DFT results

According to SevenNet-l3i5 (machine-learned potential), CuPt-ordered GaAlAs2 in R3m (remark: without LO-TO splitting) has a highest-frequency Γ mode without LO–TO splitting of 332 cm^-1.
At the r2SCAN level, alpha-MgH2 in P42/mnm shows a calculated lowest direct band-gap energy E_dir of 5.227 eV.
At the optB86b-vdW level, Al4TeSeS2 in P3m1 shows a hole effective mass mh* harmonically averaged over directions of 0.311 mₑ.
At the PBEsol level, PtAu in P-6m2 (-0.5% uniaxial strain along [0001]) shows a N(E) within ~0.2 eV of EF of 0.527 states/eV per atom, an average vF of 7.005 10⁵ m/s, an E_strain of 0.211 meV/atom and a uniaxial stress (tension positive) of -1.130 GPa.
According to MACE-MPA-0 (machine-learned potential), Al2ZnO4 in R3m has an enthalpy of formation of -2.6 eV atom⁻¹. In the lab, Al2ZnO4 (gahnite, Fd-3m) shows a formation enthalpy of -493.6 kcal/mol, or -3.058 eV/atom (298 K).
According to LDA, InAl2N3 in Cmc21 has a volume of 12 Å³ per atom.
At the PBE level, ordered Ge0.2Si0.8C in P3m1 shows an electron effective mass m* of 0.34 mₑ.
According to GFN1-xTB (tight binding), ordered W0.25Mo0.75S2 in P-6m2 (remark: doubtful: it relaxed to a cell whose proportions differ from the given one's by over 8%) has a volume of 18 Å³ per atom.
At the PBE+U level, EuFeCo4 in Immm shows a maximum atom-resolved spin moment of 6.740 Bohr magnetons.
According to rev-vdW-DF2, TaMo in R-3m (+1.5% biaxial strain in the (0001) plane) has a N(E) within ~0.2 eV of EF of 0.778 states/eV per atom and a direction-averaged in-plane stress σip (positive for tension) of 4.654 GPa.
According to PBE+D3(BJ), W2MoS6 in Cm (-1.2% biaxial strain in the (001) plane) has a hole effective mass mh* harmonically averaged over directions of 0.618 mₑ, an E_strain of 2.860 meV/atom and a direction-averaged in-plane stress σip (positive for tension) of -2.090 GPa.
According to AM05, bixbyite In2O3 in Ia-3 has a calculated lowest direct band-gap energy E_dir of 0.887 eV. As measured, it has a band gap of 2.9 eV (cubic bixbyite).
At the HSE06@PBE level, ordered Mg0.5Cd0.5S in P3m1 (on the lattice of MgCdSe2) shows a calculated band gap Eg of 2.4 eV.
According to PBEsol, SiCO4 in P2 (+4.5% biaxial strain in the (001) plane, other dimensions held) has a lowest zone-center optical phonon frequency (negative if imaginary) of 85.86 cm^-1.
At the r2SCAN level, Ti3MoSi3Ge in Pm shows a N(E) within ~0.2 eV of EF of 0.496 states/eV per atom.
According to Stillinger-Weber (force field), ordered ZnSe0.5Te0.5 in P3m1 has a G_Hill of 32.72 GPa, an E_Hill of 86.15 GPa, a C11 of 132.3 GPa, a C12 of 63.28 GPa, a C13 of 49.14 GPa and a C33 of 118.8 GPa.
According to AM05, GaAl2PAs2 in Cm (-2.25% biaxial strain in the (001) plane) has a hole effective mass mh* harmonically averaged over directions of 0.236 mₑ.
At the PBE+D3(BJ) level, alpha-quartz GeO2 in P3121 shows a volume of 14 Å³ per atom. As measured, it has a volume of 13.53 Å³/atom (diffraction).
According to LDA, ZrScInC in P-6m2 has a N(E) within ~0.2 eV of EF of 0.627 states/eV per atom.
At the PBE level, HfO2 (hafnium oxide) in Pca21 (remark: doubtful: it includes the strain energy of another functional's geometry) shows an enthalpy of formation of -3.4 eV atom⁻¹. Experimentally, HfO2 (monoclinic, P21/c) has a formation enthalpy of -1144.7 kJ/mol, or -3.9547 eV/atom (298 K).
At the MACE-MPA-0 (machine-learned potential) level, PbHg3SeTe3 in P4/mmm shows a K0 of 37 GPa.
At the PET-OMAD-S (machine-learned potential) level, Sr2Hf2Pb2Bi in Cc shows a volume of 29 Å³ per atom.
At the LDA level, cubic NaTaO3 in Pm-3m (at 4 GPa) (remark: doubtful) shows an electron effective mass m* of 0.38 mₑ.
According to r2SCAN, InGaAlSb3 in P1 (Cm order with 71% unlike pairs) has a volume of 31 Å³ per atom.
At the PBEsol level, ZrN (zirconium nitride) in P-6m2 shows a N(E) within ~0.2 eV of EF of 0.742 states/eV per atom and a total energy with respect to the P63/mmc structure of 352.8 meV/atom.
According to PET-OMat-S (machine-learned potential), Fe2PtCo in Pmmm has a lowest zone-center optical phonon frequency (negative if imaginary) of 122.5 cm^-1.
At the rev-vdW-DF2 level, PbSi5C3Ge3 in P3m1 (at 16 GPa) shows a volume of 14 Å³ per atom.
According to rigid-ion Morse (force field), Ba3SnTi2O9 in P4/mmm has a K0 of 159 GPa.
At the r2SCAN level, K3Cd2Cl7 in I4/mmm (remark: doubtful) shows a hole effective mass mh* harmonically averaged over directions of 4.746 mₑ.
At the PBE level, ScBiAl2O6 in R3 shows a theoretical density of 5.942 g/cm^3, an average nearest-neighbor distance of 1.978 Å, a cell parameter a of 5.216 Å, a unit-cell edge length c of 14.37 Å and an average Bi-site bond length (6 nearest neighbors) of 2.416 Å.
At the PBEsol level, L12 Fe3Ga (-0.75% biaxial strain in the (001) plane) shows a theoretical density of 8.347 g/cm^3, an average nearest-neighbor distance of 2.539 Å, a distance from gallium to the closest atom in its first coordination shell of 2.539 Å, a distance from Ga to its farthest first-shell neighbor of 2.564 Å and an out-of-plane strain ε⊥ for the (001) orientation of 1.173 %.
According to LDA, low quartz (silica) (+1.6% biaxial strain in the (0001) plane) has a cell parameter a of 4.929 Å, a unit-cell edge length c of 5.335 Å, a theoretical density of 2.666 g/cm^3, an average nearest-neighbor distance of 1.604 Å, a distance from oxygen to the closest atom in its first coordination shell of 1.604 Å and a distance from O to its farthest first-shell neighbor of 1.608 Å. As measured, unstrained SiO2 (quartz, P3121) has a = 4.913, c = 5.405 Å (298 K). As measured, unstrained SiO2 (β-quartz (low-temperature form, trigonal), P3121) has a density of 2.65 g/cm³ (293 K).